{"formula": "CuF6Sr2", "sg": "Cmce, #64", "case": "+0.5% strain applied along the [100] axis", "lab value": "unstrained CuF6Sr2 (Cmce): volume 14.88 Å³/atom (diffraction)", "xc": "PBEsol", "cell volume per atom [Å3/atom]": 15}
{"formula": "BiSe3Te", "sg": "P21/m, #11", "case": "under 2 GPa pressure", "xc": "BEEF-vdW", "cell volume per atom [Å3/atom]": 31}
{"formula": "LuC2 (lutetium dicarbide)", "sg": "C2/c, #15", "xc": "HSE06", "cell volume per atom [Å3/atom]": 13}
{"formula": "SiO2 (silica)", "sg": "P21/c, #14", "lab value": "SiO2 (P3121): volume 12.56 Å³/atom (diffraction)", "xc": "r2SCAN", "cell volume per atom [Å3/atom]": 16}
{"formula": "Ag3Cd2CuGe2S4Se4", "sg": "C2, #5", "xc": "r2SCAN", "cell volume per atom [Å3/atom]": 24}
{"formula": "Cd4O8SiSn", "sg": "P2/m, #10", "xc": "r2SCAN", "cell volume per atom [Å3/atom]": 12}
{"formula": "spinel nickel germanate", "case": "+3% strain applied along the [110] axis", "xc": "rigid-ion Morse (force field)", "cell volume per atom [Å3/atom]": 10}
{"formula": "HfPd4Al3", "sg": "R-3m", "xc": "r2SCAN", "cell volume per atom [Å3/atom]": 15}
{"formula": "MnRu3Ta2", "sg": "P4/mmm, #123", "xc": "WC", "cell volume per atom [Å3/atom]": 15}
{"formula": "LuPt2Ni", "sg": "P4/mmm", "xc": "r2SCAN", "cell volume per atom [Å3/atom]": 16}
{"formula": "Pb3SnSeSTe2", "sg": "Cm", "xc": "r2SCAN", "cell volume per atom [Å3/atom]": 31}
{"formula": "AgRu3Ti8", "sg": "P4/mmm, #123", "xc": "PET-OMat-S (machine-learned potential)", "cell volume per atom [Å3/atom]": 16}
{"formula": "In3Se", "sg": "Imm2, #44", "xc": "SevenNet-0 (machine-learned potential)", "remark": "doubtful: it relaxed to a cell whose proportions differ from the given one's by over 8%", "cell volume per atom [Å3/atom]": 28}
{"formula": "FeNiPt2", "sg": "P4/mmm, #123", "xc": "EAM (force field)", "cell volume per atom [Å3/atom]": 13}
{"formula": "GaNiPtRh", "sg": "F-43m, #216", "xc": "PET-OMat-S (machine-learned potential)", "cell volume per atom [Å3/atom]": 14}
{"formula": "In5AlN4P2", "sg": "P3m1", "xc": "PET-OMat-S (machine-learned potential)", "cell volume per atom [Å3/atom]": 18}
{"formula": "CdLaPd2", "sg": "R-3m", "xc": "PBEsol", "cell volume per atom [Å3/atom]": 21}
{"formula": "Mg3BN3", "sg": "P4/mmm", "case": "+1.5% uniaxial strain along [001]", "lab value": "unstrained Mg3BN3 (P63/mmc): volume 12.46 Å³/atom (diffraction)", "xc": "MS1", "cell volume per atom [Å3/atom]": 11}
{"formula": "Cu3VSe4 (copper vanadium selenide)", "sg": "I-42m, #121", "xc": "r2SCAN", "cell volume per atom [Å3/atom]": 21}
{"formula": "zircon scandium vanadate", "lab value": "volume 11.72 Å³/atom (diffraction)", "xc": "PBEsol", "cell volume per atom [Å3/atom]": 12}
{"formula": "Cu9NiPt2", "sg": "Cmmm, #65", "case": "+1.5% (001) biaxial strain", "xc": "r2SCAN", "cell volume per atom [Å3/atom]": 12}
{"formula": "CuLa3Se7Ti", "sg": "P63, #173", "xc": "PET-OMat-S (machine-learned potential)", "cell volume per atom [Å3/atom]": 26}
{"formula": "Sr3Pb3N2Bi2", "sg": "P-3m1", "case": "at 3 GPa", "xc": "mBEEF", "cell volume per atom [Å3/atom]": 26}
{"formula": "C22H18N4O6S2", "sg": "P21/c, #14", "case": "+1% strain applied along the [100] axis", "lab value": "unstrained C22H18N4O6S2 (P21/c): volume 9.99 Å³/atom (123 K, diffraction)", "xc": "MACE-MPA-0+D3(BJ) (machine-learned potential)", "cell volume per atom [Å3/atom]": 11}
{"formula": "Al2AsGa3P4", "sg": "R3m, #160", "xc": "PBEsol", "cell volume per atom [Å3/atom]": 21}
{"formula": "Co2Pd2Ni3", "sg": "Imm2", "xc": "PET-OMat-S (machine-learned potential)", "cell volume per atom [Å3/atom]": 12}
{"formula": "N6S2TeTi6", "sg": "P-31m, #162", "xc": "HSE06", "cell volume per atom [Å3/atom]": 13}
{"formula": "Cu4Sc3", "sg": "I4/mmm, #139", "case": "+0.8% (001) biaxial strain", "xc": "PBEsol", "cell volume per atom [Å3/atom]": 16}
{"formula": "PbRu2S6", "sg": "P-31m, #162", "case": "under 4 GPa pressure", "xc": "MACE-MPA-0 (machine-learned potential)", "cell volume per atom [Å3/atom]": 19}
{"formula": "CoFeGa2Ir2Zr2", "sg": "P-4m2, #115", "xc": "LDA", "cell volume per atom [Å3/atom]": 14}
{"formula": "Pt5Au3", "sg": "R-3m", "xc": "EAM (force field)", "cell volume per atom [Å3/atom]": 16}
{"formula": "CaCuFeGe2", "sg": "I-4m2, #119", "xc": "PBEsol", "remark": "not the ground state", "cell volume per atom [Å3/atom]": 17}